First-principles data

Calculations on AcAlO3 [Pm-3m] (temperature: 300) with DFT-HSE06 yield a κL along the highest-κL direction (BTE, HSE06, 300 K) of 15.09 W/(m·K), an average lattice thermal conductivity without isotope scattering at 300 K from the Boltzmann transport equation using HSE06 of 15.11 W/(m·K), a four-phonon scattering fraction for heat-carrying phonons at 300 K (BTE, HSE06) of 5.4 %, a Λ50 at 300 K (phonon BTE, HSE06) of 15.0 nm, a lattice thermal conductivity along the a axis at 300 K from the Boltzmann transport equation with HSE06 of 15.09 W/(m·K) and a HSE06 phonon thermal conductivity in the b direction at 300 K from Boltzmann transport theory of 15.09 W/(m·K).
Calculations on AgCuHgGeTe4 [I-4] with DFT-r2SCAN yield a magnetization M of 0.0 μB per atom.
With r2SCAN+U, we obtain for gallium oxide [Immm] a magnetization M of 0.0 μB per atom.
Calculations on alumina [R3m] with DFT-HSE06 yield an average volume per atom of 9 Å³ per atom. Experimentally, Al2O3 (R-3c) has a volume of 8.48 Å³/atom (diffraction).
Calculations on L12 Cu3Au with r2SCAN, from the Fermi surface yield a mean plasma frequency of 7.58 eV.
Calculations on ZnGa3SnN5 [P2_1] with DFT-r2SCAN yield a crystallographic density Dx of 6.32 g/cm³, an energy relative to competing phases of 12 meV per atom and an E_coh per atom of 4.14 eV/atom.
Calculations on RbBaTiNbO6 [P4mm] with r2SCAN+rVV10 with independent particles and HSE06's gap yield a variation of the optical absorption onset with polarisation of 0.47 eV, an independent-particle electronic dielectric constant of 4.97, a maximum theoretical power conversion efficiency (PCE) of a solar absorber layer 500 nm thick of 1.2 % and an α at λ = 589 nm of 0.00 per μm.
Calculations on BeCd2ZnAs8(111) surface [P1] with r2SCAN+rVV10 (remark: may be polar) yield a surface energy of 0.7 J m-2.
With r2SCAN, with independent particles, we obtain for Bi4Rh4O13 [F-43m] a thin-film extinction coefficient (k) at λ = 248 nm of 1.77 and a film refractive index at 248 nm of 2.79.
With DFT-HSE06, we obtain for Zn2O(TeO3) [P2_13] a formation energy from the elements of -1.3 eV/atom.
With DFT-r2SCAN, we obtain for GaAlGeSiAs2 [Pmn2_1] an average volume per atom of 22 Å³ per atom.
With DFT-r2SCAN, we obtain for MgTe3 [P4_2/mmc] an average volume per atom of 37 Å³ per atom.
With revTPSS, we obtain for Ce2NbCo2 [Immm] a formation energy from the elements of 0.0 eV/atom.
Calculations on BeZnSnGeAs4(112) surface [I-4] with DFT-r2SCAN (remark: may be polar) yield a surface energy of 0.9 J m-2.
Calculations on Ag3Sn2Si3P6 [I-43m] with DFT-r2SCAN yield a magnetization M of 0.0 μB per atom.
With DFT-r2SCAN, we obtain for Y2VO5 [Pnma] a compression modulus of 142 GPa.
With r2SCAN+U, we obtain for SrCu10O6 [C2] a formation energy from the elements of -0.9 eV/atom.
Calculations on CsK2P [P-3m1] with r2SCAN+rVV10 yield a formation energy from the elements of -0.4 eV/atom.
With TASK, we obtain for BeSiN2 [P-4m2] a theoretical band gap Eg of 4.7 eV.
Calculations on Mg5Zn(NO3)(OH)7F4 [P2_1] with r2SCAN+rVV10 yield a shear modulus of 25 GPa and a Young's modulus of elasticity of 65 GPa.
With DFT-r2SCAN, we obtain for SrMg2Sb2(01-12) surface [P-3m1] a surface energy of 0.6 J m-2.
With DFT-r2SCAN, we obtain for Na2AuP [Cmcm] a crystallographic density Dx of 5.33 g/cm³, an energy relative to competing phases of -92 meV per atom and an E_coh per atom of 2.81 eV/atom.
Calculations on Y2Cu(SO4)2(TeO3)2 [P-1] with Boltzmann equation in r2SCAN+U yield a coherence fraction κC/κL at 300 K (r2SCAN+U, BTE) of 14.08 % and a mean phonon Γ/ω (r2SCAN+U, 300 K) of 2.5 %.
With Boltzmann equation in PET-MAD, on a structure that the potential relaxed and DFT didn't, we obtain for Ba4Al6O13 [I-43m] (temperature: 300) a κC/(κP + κC) at 300 K (phonon BTE, ML potential) of 36.67 %, a Γ_4ph/Γ_total of heat-carrying modes (300 K, BTE, ML potential) of 15.2 %, a mean free path above which phonons carry half of the heat at 300 K (Boltzmann transport, machine-learned potential) of 2.1 nm, an aa component of the lattice thermal conductivity tensor at 300 K (phonon Boltzmann equation, ML interatomic potential) of 1.49 W/(m·K), a MLIP-based phonon thermal conductivity in the b direction at 300 K from Boltzmann transport theory of 1.49 W/(m·K) and a c-axis phonon thermal conductivity κph at T = 300 K (Boltzmann transport equation, MLFF) of 1.49 W/(m·K).
Calculations on FeSi2 [P4/mmm] with DFT-r2SCAN yield a crystallographic density Dx of 5.07 g/cm³, an energy relative to competing phases of 70 meV per atom and a DOS at EF of 0.31 per eV per atom. Experiment gives it a density of 4.99 g/cm³ (ferdisilicite (tetragonal)).
Calculations on K4ZnGa12P10 [I-43m] (temperature: 300) with DFT-r2SCAN yield a proportion of heat-carrying phonon scattering due to four-phonon interactions in an r2SCAN BTE calculation at 300 K of 7.5 %.
With DFT-r2SCAN, we obtain for BaSiC [F-43m] a formation energy from the elements of 0.3 eV/atom.
Calculations on MgBeBN [P-3m1] with anisotropic Eliashberg theory in r2SCAN yield a Tc (anisotropic Eliashberg, r2SCAN) of 30.0 K.
Calculations on HoScHg [Pnma] with r2SCAN, from the Fermi surface yield a mean plasma frequency of 1.51 eV.
With DFT-r2SCAN, we obtain for ScBeSi [P-6m2] a magnetization M of 0.0 μB per atom.
Calculations on Sr2AgSc2Ge2VO12 [C2/c] with DFT-r2SCAN yield a crystallographic density Dx of 4.60 g/cm³, an energy relative to competing phases of 64 meV per atom and an E_coh per atom of 5.73 eV/atom.
With DFT (LDA), we obtain for Ti2Ta [I4/mmm] an average volume per atom of 16 Å³ per atom.